First-principles data

We ran BEEF-vdW on PbRuNbLi in F-43m and found that its electron effective mass m* is 0.41 m_e.
When Ca4SrBa3Si4 in Pm is calculated with r2SCAN, the ρ is 3.293 g/cm³, the mean nearest-neighbour distance is 3.169 Å, the a is 8.448 Å, the unit-cell edge length b is 5.042 Å, the cell length c is 9.140 Å and the lattice parameter β (conventional cell) is 90.00 deg.
When Nb2ZrN in P4/nmm is calculated with r2SCAN, the ρ is 7.858 g/cm³, the mean nearest-neighbour distance is 2.321 Å, the a is 3.314 Å, the cell length c is 11.20 Å and the ⟨dNN⟩ for Nb is 2.469 Å.
We ran LDA on VTaTiZrN2 in Pmm2 (1/1 superlattice) (remark: doubtful: it includes the strain energy of another functional's geometry) and found that its formation energy per atom is -1.38 eV/atom.
We ran MACE-MPA-0 (machine-learned potential) on CoIrCr in P21/m and found that its volume is 12.1 Å^3/atom.
We ran WC on In2Ag2La in I4/mmm and found that its electronic DOS in a window of about ±0.4 eV centered on the Fermi energy is 0.635 states/eV per atom.
When GaNiAuPt in P4/mmm (2/2 superlattice) is calculated with HSE06 (remark: doubtful: it includes the strain energy of another functional's geometry), the formation energy per atom is -0.30 eV/atom.
When RuMnAs2P2 in P2/m (1/1 superlattice) is calculated with r2SCAN, the net magnetic moment μ is 0.31 μB/atom.
We ran r2SCAN on BiIn2Ni2Co2Sb in Pm (1/1 superlattice) and found that its avg. distance from Bi to its 6 NNs is 2.644 Å and its avg. distance from Sb to its 6 NNs is 2.578 Å.
We ran r2SCAN on Pd4GeSi in P4/mmm and found that its computed Eg is 0.00 eV.
When KAuCl4 (potassium tetrachloroaurate) in C2/c is calculated with AM05 (remark: doubtful: it includes the strain energy of another functional's geometry), the formation energy per atom is -0.92 eV/atom. When KAuCl4 (P21/c) is measured, the formation enthalpy is -609 kJ/mol (isoperibol solution calorimetry).
When CoHfB3 in Cmcm is calculated with PET-OMat-S (machine-learned potential), the Debye characteristic temperature from elastic data is 692.9 K.
When TaTiIr2Rh2Zn2 in P-4m2 (1 + 1 superlattice) is calculated with PET-OMat-S (machine-learned potential), the G_VRH is 75.42 GPa, the VRH-averaged elastic modulus E is 202.5 GPa, the Hill-averaged Poisson ratio is 0.343, the speed of sound (longitudinal, polycrystalline) is 4.847 km/s, the transverse acoustic velocity vT in polycrystalline form is 2.372 km/s and the Debye characteristic temperature from elastic data is 323.7 K.
When HfTiIr in Imma is calculated with r2SCAN, the ρ is 13.51 g/cm³, the mean nearest-neighbour distance is 2.717 Å, the a is 5.309 Å, the unit-cell edge length b is 5.467 Å, the cell length c is 7.091 Å and the avg. distance from Hf to its 16 NNs is 3.122 Å.
We ran SevenNet-0 (machine-learned potential) on MoY2O2 in I4/mmm and found that its volume is 20.0 Å^3/atom.
We ran r2SCAN on TiHfGe in P4/mbm (1/1 superlattice) and found that its volume is 17.7 Å^3/atom.
When ZnTi2N in R-3m is calculated with PBEsol, the electronic DOS in a window of about ±0.4 eV centered on the Fermi energy is 0.597 states/eV per atom.
We ran MACE-MPA-0 (machine-learned potential) on Fe3MnZr2Hf2 in P4mm (2/2 superlattice) and found that its bulk modulus is 139 GPa.
We ran SOGGA on Co4Pt in I4/m (remark: doubtful: it includes the strain energy of another functional's geometry) and found that its formation energy per atom is -0.02 eV/atom.
We ran HSE06 on HfCrC2 in I41/amd and found that its electronic DOS in a window of about ±0.4 eV centered on the Fermi energy is 0.167 states/eV per atom, its spin polarisation of the electronic states near the Fermi level is 47.39 % and its maximum atom-resolved spin moment is 2.172 Bohr magnetons.
We ran RS-DDH on MgSiSb2 in I-42d and found that its computed Eg is 1.40 eV.
When WMoN4 in P-6m2 (1/1 superlattice) is calculated with PBEsol, the electron effective mass m* is 0.85 m_e.
We ran PET-MAD-S 1.6 (machine-learned potential) on Zn3Cd3SeSTe4 in P1 (2/2 superlattice) and found that its volume is 29.0 Å^3/atom.
We ran PBEsol on Ru2BC in P-6m2 (4/4 superlattice) and found that its volume is 9.8 Å^3/atom.